Calculated properties

MgSn(AsO4)2 (C2/m)
functional: AFQMC on the volume (with the RPA's size correction)
AFQMC bulk modulus: 70 GPa
AFQMC equilibrium volume: 12.17 Å³/atom
AFQMC volume correction: -0.7 %

Rb2Sn2O3 (R-3m)
functional: AFQMC on the volume (with the RPA's size correction and r2SCAN's curve)
AFQMC bulk modulus: 30 GPa
AFQMC equilibrium volume: 22.60 Å³/atom
expt.: volume = 23.07 Å³/atom (diffraction)

orthorhombic ZnSiN2 (Pna21)
functional: AFQMC on the volume (with the RPA's size correction)
AFQMC bulk modulus: 214 GPa
AFQMC equilibrium volume: 10.35 Å³/atom
AFQMC volume correction: 0.7 %

BaAgAs (P63/mmc)
functional: AFQMC on the volume (with the RPA's size correction)
AFQMC bulk modulus: 54 GPa
AFQMC equilibrium volume: 27.22 Å³/atom
AFQMC volume correction: -0.3 %
expt.: volume = 27.32 Å³/atom (diffraction)

Zn4O2NF (Cmcm)
functional: AFQMC on the volume (with the RPA's size correction)
AFQMC bulk modulus: 105 GPa
AFQMC equilibrium volume: 13.24 Å³/atom
AFQMC volume correction: 1.1 %

CeThO4 (I41/amd)
functional: AFQMC on the volume (with the RPA's size correction)
AFQMC bulk modulus: 207 GPa
AFQMC equilibrium volume: 13.91 Å³/atom
AFQMC volume correction: -0.9 %

Mg3ZnO4 (I4/mmm)
functional: AFQMC on the volume (with the RPA's size correction)
AFQMC bulk modulus: 165 GPa
AFQMC equilibrium volume: 9.46 Å³/atom
AFQMC volume correction: 0.6 %

2H-AgAlO2
functional: AFQMC on the volume (with the RPA's size correction)
AFQMC bulk modulus: 167 GPa
AFQMC equilibrium volume: 11.12 Å³/atom
AFQMC volume correction: 1.0 %
expt.: volume = 11.09 Å³/atom (diffraction)

Na2Li2AgCl5 (Immm)
functional: AFQMC on the volume (with the RPA's size correction)
AFQMC bulk modulus: 35 GPa
AFQMC equilibrium volume: 19.53 Å³/atom
AFQMC volume correction: -1.6 %

wurtsalt ZnZrN2
functional: AFQMC on the volume (with the RPA's size correction)
AFQMC bulk modulus: 193 GPa
AFQMC equilibrium volume: 12.32 Å³/atom
AFQMC volume correction: 0.3 %

SrO2 (Immm)
functional: AFQMC on the volume (with the RPA's size correction)
AFQMC bulk modulus: 76 GPa
AFQMC equilibrium volume: 15.20 Å³/atom
AFQMC volume correction: 0.1 %
expt.: SrO2 (I4/mmm): volume = 13.76 Å³/atom (diffraction)

YScAl2O6 (C2/c)
functional: AFQMC on the volume (with the RPA's size correction)
AFQMC bulk modulus: 146 GPa
AFQMC equilibrium volume: 11.67 Å³/atom
AFQMC volume correction: -0.1 %

RbRaAs (Pnma)
functional: AFQMC on the volume (with the RPA's size correction)
AFQMC bulk modulus: 16 GPa
AFQMC equilibrium volume: 40.85 Å³/atom
AFQMC volume correction: -2.0 %

ordered Mg0.25Zn0.75O (I-42m)
functional: AFQMC on the volume (with the RPA's size correction)
AFQMC bulk modulus: 129 GPa
AFQMC equilibrium volume: 11.87 Å³/atom
AFQMC volume correction: 0.6 %

luzonite Ga3AlAs4 (P-43m)
functional: AFQMC on the volume (with the RPA's size correction)
AFQMC bulk modulus: 80 GPa
AFQMC equilibrium volume: 22.63 Å³/atom
AFQMC volume correction: -0.7 %

ZrSn2O6 (P-31m)
functional: AFQMC on the volume (with the RPA's size correction and r2SCAN's curve)
AFQMC bulk modulus: 206 GPa
AFQMC equilibrium volume: 12.08 Å³/atom